DFT results

MoAg (No. 123), (001) plane strained biaxially by +2.4%, remaining dimensions unchanged by DFT-LDA (remark: doubtful) => energy relative to the unstrained cell 28.22 meV/atom
Si3C5 (P-43m) by GFN1-xTB (tight binding) => volume 9.7 Å³ per atom
Mo2SeTe3 (P-6m2) by DFT-LDA (remark: doubtful: it includes the strain energy of another functional's geometry) => formation energy -0.31 eV per atom
AgCuAl6 (No. 123), (001) in-plane biaxial strain of +0.8% by DFT-LDA => lattice constant a 5.608 Å, lattice constant c 3.915 Å, density 4.495 g/cm³, mean distance to the nearest neighbour 2.747 Å, shortest distance from Cu to its first shell of neighbours 2.742 Å, longest distance from Cu to its first shell of neighbours 2.804 Å
NbTi3Si2Ge2 (No. 25) by r2SCAN meta-GGA => longest distance from Si to its first shell of neighbours 2.970 Å
14H-SiC (P3m1), +3% biaxial strain in the (0001) plane by PBE0@PBE => theoretical smallest direct gap 4.542 eV; vs measured: unstrained SiC (3C, F-43m): smallest direct gap = 6.0 eV (298 K)
BaSrTi2O6 (No. 123), at 3 gigapascals by MACE-MPA-0 (machine-learned potential) => volume 12.5 Å³ per atom
chalcopyrite ZnSnAs2 (No. 122) by r2SCAN meta-GGA => shear modulus (Hill average) 36.30 GPa, Young's modulus (Hill average) 91.28 GPa, elastic constant C11 94.29 GPa, elastic constant C12 46.82 GPa, elastic constant C13 46.30 GPa; vs measured: Young's modulus = 97.7 GPa
Ti3V2CN4 (No. 166), ε_[11-20] = -2.4%, uniaxial by DFT-LDA => density of states within about 0.2 eV of the Fermi level 0.479 states/eV per atom, energy relative to the unstrained cell 8.181 meV/atom, uniaxial stress, positive in tension -12.29 GPa
Al4TeSeS2 (No. 156) by PET-OMAD-S+D3(BJ) (machine-learned potential) => lowest optical phonon at the zone centre (negative if imaginary) 27.87 cm⁻¹
CdZn3Se4 (R3m) by DFT (PBEsol) => volume 24.2 Å³ per atom
tetragonal BiFeO3 by mBJ => largest spin moment on one atom 3.985 μB; vs measured: BiFeO3 (perovskite, R3c): ordered moment = 3.7 μB (for Fe, neutron diffraction)
Heusler Ni2CuSn by revPBE => theoretical band gap 0.00 eV
YScInN3 (No. 156) by DFT (PBE) (remark: doubtful: it includes the strain energy of another functional's geometry) => formation energy -1.07 eV per atom
GaP (No. 194), at 1.5 gigapascals by r2SCAN+rVV10 => lattice constant a 3.861 Å, lattice constant c 7.074 Å, density 3.663 g/cm³, mean distance to the nearest neighbour 2.229 Å, shortest distance from Ga to another atom 2.229 Å; vs measured: GaP (zincblende, F-43m) at ambient pressure: density = 4.13 g/cm³ (300 K)
Mg3Gd8Co (No. 186) by PBE+U => magnetic moment 5.03 μB per atom
PtSn2 (No. 164) by PBE+D3(BJ) => density 10.58 g/cm³, mean distance to the nearest neighbour 2.715 Å, lattice constant a 3.662 Å, lattice constant c 5.842 Å, mean distance from the Sn site to its 3 nearest neighbours 2.715 Å
Pd5PtGe3 (No. 38), (001) in-plane biaxial strain of -3% by PET-OMAD-S (machine-learned potential) => volume 14.6 Å³ per atom
CdZnO2 (P3m1) by revPBE => formation energy -1.24 eV per atom
PtSi (No. 221) by DFT (PBE) (remark: doubtful: it includes the strain energy of another functional's geometry) => formation energy -0.19 eV per atom; vs measured: PtSi (Pnma): formation enthalpy = -120 kJ/mol (298.15 K)
MgZnSi2N4 (No. 7), at 20 gigapascals by DFT (PBEsol) => lattice constant a 4.867 Å, lattice constant b 5.095 Å, lattice constant c 7.860 Å, density 4.374 g/cm³, mean distance to the nearest neighbour 1.774 Å, shortest distance from N to its first shell of neighbours 1.701 Å
VTiSi2 (No. 65), +3% [001] uniaxial strain, lateral dimensions fixed by DFT (PBEsol) => density of states within about 0.2 eV of the Fermi level 0.675 states/eV per atom, mean Fermi velocity 3.181 10⁵ m/s, energy relative to the unstrained cell 9.898 meV/atom, uniaxial stress, positive in tension 7.535 GPa
Sr2OCl2 (No. 65), at 1.5 gigapascals by DFT (PBE) => volume 23.7 Å³ per atom
KInClBr (No. 38) by optB88-vdW => formation energy -1.57 eV per atom